Within SevenNet-0 (machine-learned potential), Zn$_{4}$Sn$_{2}$SiGeN$_{8}$ (space group P1) (-2% (001) biaxial strain) is found to have a V/N of 12.3 Å³/atom.
cubic trilithium bismuthide (uniaxial strain ∥ [111]: -0.75%) was studied in PBEsol, where its V/N equals 18.2 Å³/atom.
IrNiGeSi (space group Pmn2$_{1}$) was studied in MACE-MPA-0 (machine-learned potential), where its V/N equals 14.2 Å³/atom.
tetragonal barium titanium oxide (+2% (110) biaxial strain) was studied in PBE, where its V/N equals 13.9 Å³/atom. Measurements on unstrained BaTiO3 (P4mm) find a volume of 12.86 Å³/atom (diffraction).
Within CHGNet 0.3.0 (machine-learned potential), Ta4AlSiC2 (space group Pm) (at 20 GPa) is found to have a V/N of 12.9 Å³/atom.
MgVOs$_{2}$C$_{4}$ (space group P4mm) was studied in PBE, where its V/N equals 11.9 Å³/atom.
TiSn$_{3}$S$_{5}$Se$_{3}$ (space group P3m1) was studied in PBE+D3(BJ), where its V/N equals 22.6 Å³/atom.
TaTiO$_{4}$ (space group Cmmm) was studied in LDA, where its V/N equals 10.8 Å³/atom.
CaBaZr2O6 (space group P4/mmm) was studied in SevenNet-l3i5 (machine-learned potential), where its V/N equals 14.9 Å³/atom.
TiSi$_{3}$O$_{8}$ (space group P-3m1) (ordering with P3m1 symmetry, 20% of pairs unlike) was studied in PBEsol, where its V/N equals 18.6 Å³/atom.
Within PBE, Ca$_{2}$MgPdCd (space group Imm2) is found to have a V/N of 26.0 Å³/atom.
Within rigid-ion Morse (force field), MgCoO$_{2}$ (space group R-3m) (at a pressure of 2 GPa) is found to have a V/N of 9.4 Å³/atom.
Within CHGNet 0.3.0 (machine-learned potential), Ta5NbC6 (space group Pmmm) (+1.5% biaxial strain in the (001) plane) is found to have a V/N of 11.4 Å³/atom.
ZnSnN$_{2}$ (zinc tin nitride) (space group P-6m2) was studied in PBE+D3(BJ), where its V/N equals 14.9 Å³/atom.
Within PBE, ordered Mg$_{0.5}$Cd$_{0.5}$S (space group R3m) is found to have a V/N of 24.5 Å³/atom.
Li$_{3}$NbS$_{4}$ (space group P-43m) was studied in MACE-MPA-0 (machine-learned potential), where its V/N equals 29.1 Å³/atom.
Within MACE-MPA-0 (machine-learned potential), antiperovskite Ca$_{3}$PbO (space group Pm-3m) is found to have a V/N of 23.6 Å³/atom. In the lab, it shows a volume of 22.77 Å³/atom (diffraction).
Se (space group P3121) (at 1.5 GPa) was studied in PBE+D3(BJ), where its V/N equals 23.0 Å³/atom. Experimentally, Se (P3121) at ambient pressure has a volume of 26.10 Å³/atom (diffraction).
Nb$_{2}$O$_{5}$ (niobia) (space group Pmmn) was studied in MACE-MPA-0 (machine-learned potential), where its V/N equals 14.7 Å³/atom. When Nb2O5 (C2/c) is measured, the volume is 11.91 Å³/atom (diffraction).
InAl3O6 (space group R3) (+1.2% biaxial strain in the (0001) plane) was studied in PBEsol, where its V/N equals 9.6 Å³/atom.
Within rigid-ion Morse (force field), tetragonal germanium oxide is found to have a V/N of 9.4 Å³/atom. As measured, it has a volume of 9.22 Å³/atom (diffraction).
Ag$_{2}$CuIn$_{3}$Sn$_{2}$ (space group Pm) was studied in PBE, where its V/N equals 23.5 Å³/atom.
Within PBE+D3(BJ), AuCuO$_{4}$ (space group Amm2) is found to have a V/N of 11.3 Å³/atom.
Within PET-OMAD-S (machine-learned potential), ordered Ge$_{0.5}$Si$_{2.5}$N$_{4}$ (space group Pm) (-2% (010) biaxial strain) is found to have a V/N of 10.5 Å³/atom.